Calculated properties

At the r2SCAN+rVV10 level, Cd<sub>4</sub>CsAs<sub>3</sub> in No. 123 shows a magnetic moment per atom of 0.00 μ_B/atom.
According to r2SCAN, Fe<sub>3</sub>Ni<sub>6</sub>Si<sub>3</sub>O<sub>16</sub> in No. 160 has a V/N of 9.6 Å^3/atom.
At the r2SCAN level, Hf2Ti4ZnAl in I4/mmm shows a mass per unit volume of 7.59 g/cm^3, an energy above the convex hull of competing phases of 56 meV per atom, an atomization energy per atom of 4.73 eV atom⁻¹ and a density of states at the Fermi energy of 1.01 per eV per atom.
According to r2SCAN, RuBe3 in Pm-3m has a ΔE<sub>f</sub> of -0.29 eV atom⁻¹.
According to HSE06, lanthanum orthoniobate in No. 88 has a calculated band gap E<sub>g</sub> of 5.78 eV. Experiment gives LaNbO4 (monoclinic fergusonite, C2/c) a band gap of 4.35 eV (powder, UV-vis diffuse reflectance).
At the r2SCAN+rVV10 level, K6Mg5(CO3)8 in R-3 shows a modulus of rigidity of 34 GPa and a modulus of elasticity of 89 GPa.
According to r2SCAN+rVV10, CsCuF4 in I4/mcm has a mass per unit volume of 4.06 g/cm^3, an energy above the convex hull of competing phases of 85 meV per atom and an atomization energy per atom of 3.57 eV atom⁻¹.
According to r2SCAN, Nb4H5 in P-43m has a mass per unit volume of 7.04 g/cm^3, an energy above the convex hull of competing phases of 108 meV per atom, an atomization energy per atom of 4.33 eV atom⁻¹ and a density of states at the Fermi energy of 0.53 per eV per atom.
At the r2SCAN+U+rVV10 level, ordered MnBr<sub>0.5</sub>Cl<sub>1.5</sub> in No. 4 shows a mass per unit volume of 3.55 g/cm^3 and an energy above the convex hull of competing phases of 23 meV per atom.
According to r2SCAN+U fit to orders, Monte Carlo, CrNiKF<sub>6</sub> in No. 216 has a Curie point from a fit to magnetic orderings of 100 K.
According to r2SCAN+U, VNaO<sub>2</sub> in No. 88 has a mass per unit volume of 4.26 g/cm^3 and an energy above the convex hull of competing phases of 31 meV per atom.
At the r2SCAN level, Be<sub>2</sub>CaP<sub>2</sub> in No. 164 shows a bulk elastic modulus of 85 GPa.
According to r2SCAN+D4, P<sub>2</sub>Cl<sub>6</sub>O in No. 2 has a ΔE<sub>f</sub> of -1.07 eV atom⁻¹.
According to HSE06, KHg2Cl3 in P4/nmm has a calculated band gap E<sub>g</sub> of 1.77 eV.
According to vdW-DF-cx, bismuth oxyselenide in No. 139 has a magnetic moment per atom of 0.00 μ_B/atom.
According to PBE, moly disilicide in No. 21 has a mass per unit volume of 6.21 g/cm^3, an energy above the convex hull of competing phases of 19 meV per atom, an atomization energy per atom of 5.62 eV atom⁻¹ and a density of states at the Fermi energy of 0.026 per eV per atom. Experimentally, MoSi2 (I4/mmm) has a density of 6.2 g/cm³ (ceramic, true density).
According to r2SCAN+U, K3CoO4 in I-42m has a V/N of 18.0 Å^3/atom.
At the r2SCAN level, Mn3RhIr4 in Cmmm shows a ΔE<sub>f</sub> of -0.33 eV atom⁻¹.
According to r2SCAN, dilithium oxalate in No. 1 has a mass per unit volume of 2.14 g/cm^3 and an atomization energy per atom of 5.39 eV atom⁻¹.
At the r2SCAN level, Ta<sub>2</sub>CeCaO<sub>8</sub> in No. 3 (spin polarization neglected) shows a V/N of 12.7 Å^3/atom.
According to r2SCAN0, Ca<sub>2</sub>SrF<sub>6</sub> in No. 164 has a calculated band gap E<sub>g</sub> of 10.37 eV.
At the derived from the RPA on formation and cohesion (on PBEsol's orbitals) level, BiInS2 in P21/m shows a formation energy per sulfur atom in the random phase approximation of -1.00 eV.
According to diffusion Monte Carlo on cohesion (with LDA's fixed nodes, against r2SCAN+rVV10), Ca<sub>2</sub>BaP<sub>2</sub> in No. 164 has a ΔE<sub>coh</sub> (DMC − DFT) of -0.30 eV atom⁻¹.
At the PBE level, AlB2-type chromium diboride shows a magnetic moment per atom of 0.00 μ_B/atom.
According to r2SCAN, CuMnNdGe<sub>2</sub> in No. 131 (remark: 4f moments left out) has a magnetic moment per atom of 0.74 μ_B/atom.
At the vdW-DF-cx level, KCaBiI6 in P312 shows a ΔE<sub>f</sub> of -1.04 eV atom⁻¹.
According to a learned potential, on a structure that the potential relaxed and DFT didn't, Ti<sub>2</sub>YSe<sub>4</sub> in No. 12 has a volume after relaxation with a machine-learning interatomic potential instead of DFT of 21.67 Å^3/atom, a MLFF formation energy E<sub>form</sub> of the MLFF-optimised structure without DFT re-optimisation of -1.547 eV atom⁻¹ and a MLIP energy above competing phases (MLIP-relaxed structure, no DFT relaxation) of 78 meV per atom.
According to r2SCAN, BiNi<sub>3</sub>Y<sub>3</sub>Sb<sub>2</sub> in No. 44 has a calculated band gap E<sub>g</sub> of 0.36 eV.
At the r2SCAN+rVV10 level, Mn<sub>3</sub>TlO<sub>6</sub> in No. 12 shows a ΔE<sub>f</sub> of -1.87 eV atom⁻¹.
According to PBE, RbFe2F6 in Imma has a ΔE<sub>f</sub> of -2.32 eV atom⁻¹.
According to r2SCAN, rock-salt tantalum(II) oxide has a V/N of 11.1 Å^3/atom. In experiments on TaO (Fm-3m), the volume is 10.50 Å³/atom (diffraction).
According to PBE, bismuth orthovanadate in No. 146 has a calculated E<sub>g</sub>^dir of 3.66 eV.